Computed values

According to HSEsol, ordered Hf0.5Ti0.5O2 (No. 119) (superlattice with a 1 + 1 repeat) has a calculated band gap of 3.67 eV. Experimentally, Hf0.5Ti0.5O2 (orthorhombic, Pbcn) has an optical gap of 3.42 eV (nanostructure, nanocrystalline sputtered film, allowed indirect transition, optical transmission). At the HSE06@PBE level, AlGaN2 (P-3m1) (2 + 2 superlattice) shows a calculated band gap of 3.12 eV. According to DFT (LDA), PdPtAu2 (P-6m2) (3 + 3 superlattice) has a calculated band gap of 0.00 eV. According to HSE06@PBE, a sheet of gallium monoselenide (GaSe) (2L, θ = 0°, Se-over-hollow registry) has a calculated band gap of 2.20 eV. At the r2SCAN+D3(BJ) level, chalcopyrite silver selenogallate (No. 122) shows a calculated band gap of 0.71 eV. Measurements on it find a band gap of 1.83 eV. According to PBE+D3(BJ), a sheet of zirconium disulphide (ZrS2) (bilayer, parallel stacking, S over S) has a calculated band gap of 0.99 eV. At the WC level, half-Heusler SnPdZr shows a calculated band gap of 0.50 eV. At the hybrid DFT (HSE06) level, ordered GeS0.25Se0.75 (No. 6) shows a calculated band gap of 1.24 eV. When GeS0.25Se0.75 (alloy, Pnma) is measured, the band gap is 1.27 eV (nanostructure, diffuse reflectance). At the HSE06@PBE level, a sheet of Hf2N2IBr (bilayer, 180° twist, I on top of N) shows a calculated band gap of 1.54 eV. According to HSE03, Zn4SeSTe2 (No. 156) (superlattice with a 1 + 1 repeat) has a calculated band gap of 1.11 eV. At the hybrid DFT (HSE06) level, NbTaSc2O8 (No. 47) (superlattice with a 1 + 1 repeat) shows a calculated band gap of 3.56 eV. According to DFT (LDA), ordered InP0.5As0.5 (No. 31) has a calculated band gap of 0.00 eV. At the rev-vdW-DF2 level, a sheet of CoTe2 (two layers, parallel, Te over Co) shows a calculated band gap of 0.00 eV. According to DFT (r2SCAN), NiFeMn (No. 107) has a calculated band gap of 0.00 eV. At the GLLB-SC level, a sheet of WS2 (two layers, parallel, S over S) shows a calculated band gap of 2.39 eV. According to HSE06@PBE, InAlGa2P4 (No. 17) (superlattice with a 2 + 2 repeat) has a calculated band gap of 2.08 eV.